formula, symmetry, system, method, result, expt.
Sc2Te3, Immm, "(010) surface, 14.4 Å film", vdW-DF-cx, theoretical smallest direct gap 0.469 eV, -
chalcopyrite MgSiAs2, I-42d, "Co substituting for Si, 1 in 10", r²SCAN, net spin moment of the cell 3 μB; largest spin moment on one atom 2.070 μB, -
Nb3In, "Pm-3n, #223", "scandium at the niobium position, 1 out of 24", r²SCAN, lattice constant a 5.322 Å; mean distance from the doped site to its 14 nearest neighbours 3.134 Å; change in volume per atom 0.854 %, -
(010) Fe2Hf3Si4 surface, "C2/m, #12", 3.9 Å thick layer, GGA-PBEsol, density of states within about 0.2 eV of the Fermi level 0.690 states/eV per atom; spin polarisation near the Fermi level -16.87 %; largest spin moment on one atom 1.653 μB, -
Pd4Ag, "R-3m, #166", -, AM05, density of states within about 0.4 eV of the Fermi level 1.452 states/eV per atom, -
Cu2ZnSnSe4, "I-42m, #121", "cadmium at the copper position, 1 out of 8", WC, theoretical widest gap near the Fermi level 0.449 eV; theoretical gap between filled and empty levels 0.000 eV, "undoped Cu2ZnSnSe4 (tetragonal (kesterite or stannite), I-4): band gap = 0.95 eV (300 K, spectroscopic ellipsometry)"
Cs2RbNbOF5, I4mm, "(100) surface, 6.6 Å film", HSE, work function 1.87 eV, -
(11-20) LaCrAs2 surface, "R-3m, #166", 8.0 Å thick layer, WC, net moment 0.76 μB/atom, -